Hf2Zr2NbN5 [I4mm]
functional: MACE-MPA-0 (machine-learned potential)
formation enthalpy: -1.63 eV atom⁻¹

CsRbAg6TeS3 [Cm]
functional: GGA-PBEsol
formation enthalpy: -0.38 eV atom⁻¹

RuNiLaGe₂ [#119]
functional: SOGGA
remark: doubtful: it includes the strain energy of another functional's geometry
formation enthalpy: -0.67 eV atom⁻¹

GeSi3C [R-3m]
functional: LDA
remark: doubtful: it includes the strain energy of another functional's geometry
formation enthalpy: 0.42 eV atom⁻¹

Pt5Cu3 [R-3m]
functional: BEEF-vdW
formation enthalpy: -0.14 eV atom⁻¹

Al₂Ga₃InP₆ [#5]
functional: HSE06
formation enthalpy: -0.55 eV atom⁻¹

AuAgCs₈Br₆ [#71]
functional: MS-B86bl
remark: doubtful: it includes the strain energy of another functional's geometry
formation enthalpy: -1.39 eV atom⁻¹

GaInS₃ [#169]
functional: PBEsol+D3(BJ)
remark: doubtful: it includes the strain energy of another functional's geometry
formation enthalpy: -0.75 eV atom⁻¹

BaAg2Ge2 [I4/mmm]
functional: optPBE-vdW
remark: doubtful: it includes the strain energy of another functional's geometry
formation enthalpy: -0.35 eV atom⁻¹

InAl4P3As2 [Imm2]
functional: GGA-PBEsol
formation enthalpy: -0.44 eV atom⁻¹

Au2Zn2In [P4/mbm]
functional: HSE06
remark: doubtful: it includes the strain energy of another functional's geometry
formation enthalpy: -0.16 eV atom⁻¹

Mn₂MgF₆ [#148]
functional: r²SCAN+rVV10
formation enthalpy: -3.13 eV atom⁻¹

ordered SrSi₀.₇₅Ge₀.₂₅F [#6]
functional: r²SCAN
formation enthalpy: -2.32 eV atom⁻¹

BaTeSe [#44]
functional: MS-B86bl
remark: doubtful: it includes the strain energy of another functional's geometry
formation enthalpy: -1.34 eV atom⁻¹

Sr₂Si [#62]
functional: PBEsol+D3(BJ)
remark: doubtful: it includes the strain energy of another functional's geometry
formation enthalpy: -0.54 eV atom⁻¹
experimental value: formation enthalpy = -119.1 kJ/mol (powder, 298 K, Knudsen effusion mass spectrometry and weight loss)

Ni₄RhCoSi₆ [#139]
functional: GGA-PBEsol
formation enthalpy: -0.44 eV atom⁻¹

VInO₄ [#88]
functional: BEEF-vdW
formation enthalpy: -2.02 eV atom⁻¹

NbTi2SnS8 [C2]
functional: PET-OMAD-S (machine-learned potential)
remark: doubtful: it includes the strain energy of another functional's geometry
formation enthalpy: -1.01 eV atom⁻¹

ordered RbTe₀.₅Se₀.₅S₂ [#1]
functional: LDA
formation enthalpy: -0.67 eV atom⁻¹

GaCuU [#194]
functional: r²SCAN
formation enthalpy: -0.22 eV atom⁻¹

SnZr₂HfO₈ [#111]
functional: TM
formation enthalpy: -3.12 eV atom⁻¹

AlTlPo₂ [#140]
functional: HSE06
formation enthalpy: -0.39 eV atom⁻¹

Ti₂Cd₂Tl₃CsO₈ [#81]
functional: r²SCAN
formation enthalpy: -1.93 eV atom⁻¹

GaAlIn₄As₂Sb₄ [#21]
functional: HSE06
remark: doubtful: it includes the strain energy of another functional's geometry
formation enthalpy: 0.01 eV atom⁻¹